Pb2AlTaO6 (P4/mmm), Cl substituting for O (next to 1 Al and 1 Ta), 1 in 18 by SevenNet-l3i5 (machine-learned potential) -> energy of substitution 2.67 eV
zinc-blende GaSb (F-43m) by PBEsol -> a-axis lattice constant 6.113 Å, crystallographic density D<sub>x</sub> 5.567 g cm⁻³, ⟨d<sub>NN</sub>⟩ 2.647 Å, mean Sb–neighbor distance (4 nearest neighbors) 2.647 Å; vs measured: a = 6.09 Å (single crystal, 300 K), density 5.62 g/cm³ (zincblende)
C<sub>2</sub>SiTa (P-4m2) by PBE (remark: doubtful: the cell and its end members may not have kept one structure) -> mixing energy relative to SiC and TaC in the F-43m structure 377.4 meV per atom
BaSr2Zr2SnO9 (Cmmm) by PBE -> average volume per atom 14.5 A^3/atom
chalcopyrite AgAlSe<sub>2</sub>, neutral native Se interstitial (Se<sub>i</sub>), 32-atom cell by PBEsol -> maximum host-atom displacement Δr<sub>max</sub> 1.467 Å
CdZnAsI (R3m), (11-20) surface, 8.9 Å film by PBE -> electron affinity χ 3.80 eV
α-OSn, neutral native Sn interstitial (Sn<sub>i</sub>), 32-atom cell, O-rich by PBE+D3 -> E<sub>form</sub> 5.93 eV
IrSSb(100) surface (Pmn2<sub>1</sub>), 11.5 Å film by PET-OMat-S (machine-learned potential) -> specific surface energy 1.23 J/m^2
ordered InP<sub>0.75</sub>As<sub>0.25</sub> (R3m), Al atom occupying an In lattice site (Al<sub>In</sub>) (site 4 of 4), 1 in 16 by PBE -> energy of substitution -0.58 eV
Sc2InN3 (C2/m), (100) surface, 9.6 Å film by PBE -> electron affinity χ 3.81 eV
AlAsO<sub>4</sub> (I-4) by HSE06@PBE -> calculated band-gap energy 6.31 eV
BeSe<sub>2</sub>Zn(110) surface (I-42d), 7.8 Å film by PET-MAD-S 1.6 (machine-learned potential) -> specific surface energy 0.48 J/m^2
GaSb<sub>3</sub>Se<sub>4</sub>Te<sub>2</sub>, 2D slab by TPSS (remark: doubtful) -> electron affinity χ 4.57 eV
Al<sub>2</sub>GaN<sub>3</sub>(010) surface (Imm2), 14.1 Å film by BLYP (remark: doubtful: it includes the strain energy of another functional's geometry) -> specific surface energy 2.08 J/m^2
CoFe<sub>3</sub>Ni<sub>3</sub> (Imm2) by PBEsol -> average volume per atom 10.7 A^3/atom
tungstenite (S<sub>2</sub>W) (P6<sub>3</sub>/mmc), 2D slab, 5 layers by rev-vdW-DF2 -> harmonic average of the effective mass of holes over crystal directions 0.693 m_0
Al<sub>2</sub>C<sub>4</sub>Ta<sub>3</sub>Zr<sub>3</sub> (P-3m1), N atom occupying a C lattice site (N<sub>C</sub>) (site 2 of 2), 8.33% N by r2SCAN -> average DOS within approximately ±0.4 eV of the Fermi level 0.305 states/eV per atom
B<sub>6</sub>N<sub>5</sub>P (P31m) by GFN1-xTB (tight binding) -> harmonic average of the effective mass of holes over crystal directions 0.884 m_0, polycrystalline shear modulus in the Voigt-Reuss-Hill approximation 279.9 GPa, aggregate Young's modulus Y (VRH) 650.4 GPa, ω<sub>max</sub>(Γ) of the simulation cell 1069 cm-1, mixing energy relative to BN and BP in the P63mc structure 270.4 meV per atom, isotropic Poisson ratio (VRH) 0.162
CoMnNiPt (Imma) by PBEsol -> average DOS within approximately ±0.4 eV of the Fermi level 1.205 states/eV per atom, spin polarisation in the vicinity of the Fermi level 11.50 %, largest local magnetic moment (spin contribution) 2.897 μB
rock salt CaTe(110) surface, 20.0 Å film by HSE06 -> electron affinity χ 2.65 eV; vs measured: CaTe (Fm-3m): electron affinity 3.53 eV (temperature dependence of conductivity and thermionic emission)
Ba<sub>4</sub>CdO<sub>6</sub>Sr (Pmmm) by PBEsol -> crystallographic density D<sub>x</sub> 6.284 g cm⁻³, ⟨d<sub>NN</sub>⟩ 2.566 Å, a-axis lattice constant 3.718 Å, cell parameter along the b axis 5.344 Å, unit-cell parameter c 11.24 Å, mean Sr–neighbor distance (6 nearest neighbors) 2.594 Å
Ni(001) surface, 5.2 Å film by PBEsol -> net spin moment 0.70 μB/atom
AlLuN<sub>3</sub>Sc (Imm2) by r2SCAN -> a-axis lattice constant 3.126 Å, cell parameter along the b axis 4.576 Å, unit-cell parameter c 9.390 Å, crystallographic density D<sub>x</sub> 7.144 g cm⁻³, ⟨d<sub>NN</sub>⟩ 2.149 Å, shortest nearest-neighbor distance 2.088 Å
β-CSi by PET-OMat-S (machine-learned potential) -> polycrystalline shear modulus in the Voigt-Reuss-Hill approximation 185.5 GPa, aggregate Young's modulus Y (VRH) 430.3 GPa, single-crystal elastic constant C11 384.2 GPa, single-crystal elastic constant C12 124.1 GPa, single-crystal elastic constant C44 235.3 GPa, isotropic Poisson ratio (VRH) 0.160; vs measured: shear modulus 168 GPa (β, ZnS type), Young's modulus 440 GPa (polycrystal, CVD, over 99.99% dense), C11 390 GPa (cubic), C12 142 GPa (cubic), C44 256 GPa (zinc blende (3C, beta), quoted earlier experiment), Poisson's ratio 0.16 (beta, ceramic, sintered, about 93% dense)
Si2CGe (P3m1), (11-20) surface, 3.4 Å film by LDA -> ⟨d<sub>NN</sub>⟩ 1.974 Å, distance between the top and bottom atomic planes of the slab 2.855 Å, shortest nearest-neighbor distance 1.748 Å
O<sub>5</sub>Ta<sub>2</sub> (Pmmn) by HSE06@PBE -> calculated band-gap energy 4.05 eV; vs measured: O5Ta2 (phase not stated): band gap 4.2 eV (300 K)
MgO<sub>3</sub>Zn<sub>2</sub> (P3m1), Al atom occupying a Zn lattice site (Al<sub>Zn</sub>) (site 3 of 4), 1 in 12 by LDA (remark: doubtful: it includes the strain energy of another functional's geometry) -> energy of substitution -2.44 eV
NbO<sub>4</sub>W(010) surface (Cmmm), 10.5 Å film by LDA -> work function Φ 4.90 eV
AuCuSn<sub>2</sub>(10-10) surface (P-3m1), 7.5 Å film by rev-vdW-DF2 -> work function Φ 4.34 eV
AlCo<sub>8</sub>Ta<sub>3</sub> (C2/m) by r2SCAN (remark: doubtful: it includes the strain energy of another functional's geometry) -> E<sub>f</sub> -0.14 eV per atom
B2 CoFe(110) surface, 12.1 Å film by PBE -> ⟨d<sub>NN</sub>⟩ 2.432 Å, distance between the top and bottom atomic planes of the slab 10.14 Å, shortest nearest-neighbor distance 2.363 Å
CdSb(010) surface (Pbca), 8.3 Å film by PBEsol -> VBM depth below vacuum 4.47 eV